## beta-cristobalite SiO₂ [#122], +3% (001) biaxial strain
PET-OMAD-S (machine-learned potential) results
volume: 16.0 Å³/atom
measured: unstrained SiO2 (P3121): volume = 12.56 Å³/atom (diffraction)